First-principles data

formula  space group  case  expt.  theory  remark  top optical phonon [cm-1]
HgCdSe<sub>2</sub>  P3m1, #156  -  -  Stillinger-Weber (force field)  without LO-TO splitting  249
FeCoF<sub>4</sub>  Cmmm, #65  -0.8% uniaxial strain parallel to [010]  -  PBE  doubtful; without LO-TO splitting  441
anatase TiO<sub>2</sub>  I4<sub>1</sub>/amd, #141  (001) in-plane biaxial strain of -1%  unstrained TiO2 (anatase, I41/amd): highest zone-centre phonon 639 cm⁻¹ (powder, Raman)  PET-OMat-S (machine-learned potential)  without LO-TO splitting  627
NbSe<sub>2</sub>  -  two-dimensional crystal, both in-plane lattice constants changed by -1.5%  -  GFN1-xTB (tight binding)  without LO-TO splitting  278
B2 TiOs  Pm-3m  -  -  PBE  without LO-TO splitting  223
Ga2InSbAs2  P3m1  -  -  vdW-DF-C09  without LO-TO splitting  244
zincblende AlN  -  (111) in-plane biaxial strain of +1%  AlN (F-43m): highest zone-centre phonon 646 cm⁻¹ (film, infrared spectroscopic ellipsometry)  PBEsol  without LO-TO splitting  643
Hf<sub>5</sub>ZrN<sub>6</sub>  P-6m2, #187  -  -  MACE-MPA-0 (machine-learned potential)  without LO-TO splitting  588
Sb2S3  -  sheet, +0.5% biaxial strain in its plane  -  PBEsol  without LO-TO splitting  286
CsCl-type RbBr  -  uniaxial ε_[110] = +2.25%, ε<sub>⊥</sub> = 0  RbBr (Fm-3m): highest zone-centre phonon 88 cm⁻¹ (film, far-infrared transmission)  SevenNet-l3i5+D3(BJ) (machine-learned potential)  without LO-TO splitting  75
WZ InP  -  -1.6% uniaxial strain parallel to [1-100]  unstrained InP (zinc blende, F-43m): highest zone-centre phonon 305 cm⁻¹ (single crystal, 300 K, Raman scattering)  Vashishta (force field)  without LO-TO splitting  360
TbInAs  P-6m2, #187  -  -  MACE-MPA-0 (machine-learned potential)  without LO-TO splitting  178
PTaO4  Cmcm  -  -  SevenNet-0 (machine-learned potential)  without LO-TO splitting  972
rhombohedral Sb<sub>2</sub>Se<sub>3</sub>  -  -  Sb2Se3 (orthorhombic Pbnm, Pnma): highest zone-centre phonon 213.3 cm⁻¹ (single crystal, Raman spectroscopy)  r2SCAN+D4  without LO-TO splitting  211
HfTiSe<sub>4</sub>  P-4m2, #115  -  -  PET-OMAD-S (machine-learned potential)  without LO-TO splitting  241
CuCsClI  P4/mmm, #123  -  -  PBEsol  without LO-TO splitting  282
SiO2  P6222  -  SiO2 (P42/mnm): highest zone-centre phonon 966.2 cm⁻¹ (Raman)  PBEsol  without LO-TO splitting  1179
MgCuO₂  P-6m2  -  -  PET-OMat-S (machine-learned potential)  without LO-TO splitting  545
Y<sub>2</sub>TaNbO<sub>8</sub>  C2, #5  -  -  MACE-MPA-0 (machine-learned potential)  without LO-TO splitting  775
Ga<sub>4</sub>P<sub>3</sub>Sb  R3m, #160  -  -  PBEsol  without LO-TO splitting  364
Cu<sub>3</sub>Co  Fm-3m, #225  -  -  EAM (force field)  not the ground state; without LO-TO splitting  238
GeSi<sub>5</sub>C<sub>6</sub>  P31m, #157  -  -  PBEsol  without LO-TO splitting  839
C  Fd-3m  +1.5% biaxial strain in the (111) plane, other dimensions held  unstrained C (diamond, Fd-3m): highest zone-centre phonon 1332.3 cm⁻¹ (triply degenerate, only first-order mode, Raman)  PBE  without LO-TO splitting  1280
NaAgSe  P4/nmm, #129  -  -  revPBE  without LO-TO splitting  148